Calculated properties

We ran OFR2 on HfTiTe4 (P-1) (remark: doubtful: it includes the strain energy of another functional's geometry) and found that its energy relative to the P2/m ordering is -1.014 meV atom⁻¹.
We ran r²SCAN on Sc2TiN3 (P-3m1) and found that its density of states within about 0.2 eV of the Fermi energy is 0.225 states/eV per atom.
When TaNiAgAl (F-43m) is calculated with GGA-PBEsol, the calculated bandgap energy is 0.00 eV.
We ran GGA-PBEsol on NiAg5In4 (C2/m) (+2.4% biaxial strain in the (001) plane) and found that its mean atomic volume is 20.4 Å³ per atom.
When Pt3NiTe8 (R-3m) is calculated with rev-vdW-DF2, the mean atomic volume is 26.1 Å³ per atom.
When Y5ZrZn6 (Immm) is calculated with PET-MAD-S 1.6 (machine-learned potential), the bulk modulus B0 is 66 GPa.
When ErPdAs (F-43m) is calculated with PBEsol+SOC, the net magnetization is 0.87 Bohr magnetons per atom.
When Rh2Al3 (Fddd) is calculated with r²SCAN, the mass density is 6.842 g/cm³, the mean NN distance is 2.505 Å, the a is 4.835 Å, the b is 8.720 Å, the unit-cell parameter c is 13.21 Å and the shortest Rh nearest-neighbor distance is 2.496 Å.
When CeV2 (P6/mmm) (on the lattice of LuV2) is calculated with LDA, the net magnetization is 0.00 Bohr magnetons per atom.
When LaCuGa3 (I4mm) (-1% uniaxial strain along [110]) is calculated with GGA-PBEsol (remark: doubtful), the stress along the uniaxial loading direction (positive for tension) is -1.292 GPa.
When SrAu4As4 (I4/m) is calculated with HSE06, the calculated bandgap energy is 0.00 eV.
When Sn3PtS7Te (R3m) (+1% uniaxial strain along [0001]) is calculated with r²SCAN, the strain energy per atom is 0.701 meV atom⁻¹ and the stress along the uniaxial loading direction (positive for tension) is 0.967 GPa.
Experiment gives NaCrSe2 (R-3m) a volume of 20.50 Å³/atom (300 K, diffraction). We ran r²SCAN on NaCrSe2 (R-3m) and found that its mean atomic volume is 20.7 Å³ per atom.
When PtCu3 (Pm-3m) is calculated with LDA, the mean atomic volume is 12.0 Å³ per atom.
When Ag7Ge (Fm-3m) is calculated with r²SCAN, the bulk modulus B0 is 100 GPa.
When Ir2RhCo4Ni (P4/mmm) is calculated with rVV10 (remark: doubtful), the Voigt–Reuss–Hill shear modulus is 111.5 GPa, the Hill Young's modulus EH is 278.9 GPa, the elastic constant C11 is 294.1 GPa, the elastic constant C12 is 138.4 GPa, the elastic constant C13 is 136.8 GPa and the elastic constant C33 is 268.1 GPa.
We ran WC on α-AgGaO2 (R-3m) (-0.8% uniaxial strain along [0001]) and found that its average electron effective mass is 0.32 m0.
We ran r²SCAN on WNi3 (Pmmn) and found that its a is 4.204 Å, its b is 4.986 Å, its unit-cell parameter c is 4.415 Å, its mass density is 12.91 g/cm³ and its mean NN distance is 2.483 Å.
We ran SevenNet-l3i5 (machine-learned potential) on TaNb2Ni2Al7 (Cm) (at 4 GPa) and found that its mean atomic volume is 14.6 Å³ per atom.
When Fe3Co2Ni7 (C2) (-1% biaxial strain in the (001) plane) is calculated with MEAM (force field), the strain energy per atom is 2.774 meV atom⁻¹ and the mean in-plane stress (negative in compression) is -4.057 GPa.
When 4Hb-TaSe2 (P6_3/mmc) (-2.4% uniaxial strain along [11-20]) is calculated with HSE06+D3(BJ), the density of states within about 0.4 eV of the Fermi energy is 0.428 states/eV per atom.
We ran AM05 on MnBPb (P2_1/m) (spins up-up-down-down) and found that its net magnetization is 0.00 Bohr magnetons per atom.
We ran PET-MAD-S 1.6 (machine-learned potential) on Ru4PdGa5 (P4/mmm) and found that its bulk modulus B0 is 177 GPa.
We ran HSE06@PBE on CsLuCdSe3 (Cmcm) and found that its calculated bandgap energy is 2.98 eV.